r²SCAN+D3(BJ) predicts that monoclinic SiS2F5 [C2/m] has a formation energy from the elements of -2.2 eV per atom.
LDA predicts that NiB [Cmcm] has a formation energy from the elements of -0.3 eV per atom. When it is measured, the formation enthalpy is -46 kJ/mol (quoted from thermochemical reference data).
r²SCAN gives Lu2InSe [R-3m] a formation energy from the elements of -1.1 eV per atom.
PET-OMat-S (machine-learned potential) gives Mg5CdSe6 [Cm] a formation energy from the elements of -1.1 eV per atom.
PET-OMAD-S (machine-learned potential) gives rhombohedral Ge3Sn [R3m] a formation energy from the elements of 0.0 eV per atom.
r²SCAN+SOC predicts that triclinic MgZnSn2P3Sb [P1] has a formation energy from the elements of -0.3 eV per atom.
SevenNet-l3i5 (machine-learned potential) predicts that monoclinic KRbNa2ZrTe4 [P2] has a formation energy from the elements of -1.0 eV per atom.
HSE predicts that trigonal BaMn2P2 [P-3m1] (remark: doubtful: it relaxed to a cell whose proportions differ from the given one's by over 8%) has a formation energy from the elements of -0.9 eV per atom.
GGA-PBEsol predicts that tetragonal Au2Cu2Sn [I4mm] has a formation energy from the elements of 0.0 eV per atom.
r²SCAN gives CaLa [P-3m1] a formation energy from the elements of 0.0 eV per atom.
HSE predicts that trigonal MoTaCN [P31m] (remark: doubtful: it includes the strain energy of another functional's geometry) has a formation energy from the elements of -0.6 eV per atom.
r²SCAN+D3(BJ)-ATM gives monoclinic TlCdInI2Br4 [C2] a formation energy from the elements of -1.1 eV per atom.
LDA gives VNi2Ga [Fm-3m] a formation energy from the elements of -0.3 eV per atom.
LDA gives SiSnO4 [Cmmm] (remark: doubtful: it includes the strain energy of another functional's geometry) a formation energy from the elements of -2.4 eV per atom.
revTPSS gives hexagonal Pt2Cu3Al3 [P-62m] a formation energy from the elements of -0.5 eV per atom.
r²SCAN predicts that tetragonal Nb2Zn [I4/mcm] has a formation energy from the elements of 0.0 eV per atom.
LDA predicts that orthorhombic TiCoNiAl [Pmmm] (remark: doubtful: it includes the strain energy of another functional's geometry) has a formation energy from the elements of -0.6 eV per atom.
r²SCAN gives hexagonal V4GaAlN2 [P-6m2] a formation energy from the elements of -0.9 eV per atom.
GGA-PBEsol gives Mg3HfZr2N6 [C2/m] a formation energy from the elements of -1.5 eV per atom.
r²SCAN predicts that ZrTaAlC [P-3m1] has a formation energy from the elements of -0.7 eV per atom.
RPA@r²SCAN predicts that 4H-SiC [P63mc] has a formation energy from the elements of -0.3 eV per atom. When it is measured, the formation enthalpy is -66.6 kJ/mol (4H).
r²SCAN+SOC gives trigonal InGa5P3Bi3 [P3m1] a formation energy from the elements of -0.1 eV per atom.
r²SCAN gives trigonal Ge2SSe2Te [P3m1] (remark: doubtful: it includes the strain energy of another functional's geometry) a formation energy from the elements of -0.1 eV per atom.
r²SCAN predicts that rhombohedral InSc3O6 [R-3] has a formation energy from the elements of -3.3 eV per atom.